| Compound | Symmetry | System | Functional | Remark | Volume [Å³ per atom] | measured |
|---|---|---|---|---|---|---|
| orthorhombic LiH<sub>2</sub>OCl | Cmcm, orthorhombic | - | PET-OMat-S (machine-learned potential) | - | 11.3 | volume 11.26 Å³/atom (173 K, diffraction) |
| monoclinic Ba<sub>3</sub>HfTi<sub>2</sub>O<sub>9</sub> | Cm, monoclinic | ε<sub>biax</sub> = -0.75% in the (001) plane | MACE-MPA-0 (machine-learned potential) | - | 13.7 | - |
| Zn5Sb | R32 | - | GGA-PBE | - | 19.9 | - |
| rhombohedral AlCu | R-3m, rhombohedral | ε<sub>biax</sub> = -3% in the (0001) plane | MACE-MPA-0 (machine-learned potential) | - | 13.1 | unstrained AlCu (C2/m): volume 14.03 Å³/atom (diffraction) |
| tetragonal ordered Sn<sub>0.5</sub>Ge<sub>0.5</sub> | I-4m2, tetragonal | - | LAK | - | 24.7 | - |
| tetragonal Al<sub>2</sub>O<sub>2</sub>Se | I4/mmm, tetragonal | - | SevenNet-0 (machine-learned potential) | - | 12.4 | - |
| Bi3Cu3Sn2 | Pmm2 | - | vdW-DF-C09 | doubtful: it relaxed to a cell whose proportions differ from the given one's by over 8% | 22.9 | - |
| hexagonal BaCl<sub>2</sub> | P-62m, hexagonal | - | CHGNet 0.3.0 (machine-learned potential) | - | 30.4 | BaCl2 (Fm-3m): volume 32.95 Å³/atom (diffraction) |
| SrPt2As2 | P4/nmm | -0.75% uniaxial strain along [100] | GGA-PBE | - | 20.5 | - |
| orthorhombic TiTaAl<sub>6</sub> | Cmmm, orthorhombic | ε<sub>biax</sub> = -3% in the (001) plane | PET-MAD-S 1.6 (machine-learned potential) | - | 14.8 | - |
| PdCu5Sn6 | P-3m1 | - | PET-OMAD-S (machine-learned potential) | - | 18.5 | - |
| trigonal Na<sub>4</sub>PNF<sub>2</sub> | P3m1, trigonal | - | GGA-PBE | - | 17.0 | - |